At the GFN1-xTB (tight binding) level, Ga2PAs [P21/m] shows a volume per atom of 24.4 A^3/atom.
At the BEEF-vdW level, InBSb$_{2}$ [P3m1] shows a volume per atom of 27.1 A^3/atom.
At the PET-MAD-S 1.6 (machine-learned potential) level, Ti2NbRu6Al3 [P-3m1] shows a volume per atom of 14.1 A^3/atom.
At the PBEsol level, Cd$_{2}$CuP$_{2}$O$_{8}$ [P$\bar{1}$] shows a volume per atom of 12.6 A^3/atom. Experimentally, Cd2CuP2O8 (P-1) has a volume of 12.51 Å³/atom (295 K, diffraction).
According to rev-vdW-DF2, W$_{2}$MoSe$_{2}$S$_{2}$Te$_{2}$ [Cm] has a volume per atom of 21.3 A^3/atom.
At the r2SCAN+rVV10 level, MgAg$_{2}$GeS$_{4}$ [I$\bar{4}$] shows a volume per atom of 22.1 A^3/atom.
According to PBEsol, RaPo [Fm$\bar{3}$m] has a volume per atom of 48.2 A^3/atom.
At the rVV10 level, neptunyl difluoride [R$\bar{3}$m] shows a volume per atom of 15.4 A^3/atom.
According to PBEsol, ordered Al$_{0.5}$Ga$_{0.5}$P$_{0.25}$As$_{0.5}$Sb$_{0.25}$ [P1] has a volume per atom of 23.5 A^3/atom.
According to HSE06, Na3Tl2Br5 [C2/m] has a volume per atom of 32.1 A^3/atom.
According to HISS, ordered CaMg$_{5}$Al$_{0.5}$InGa$_{0.5}$ [C2] has a volume per atom of 23.7 A^3/atom.
At the r2SCAN level, SrAu$_{3}$ [R$\bar{3}$m] shows a volume per atom of 24.1 A^3/atom.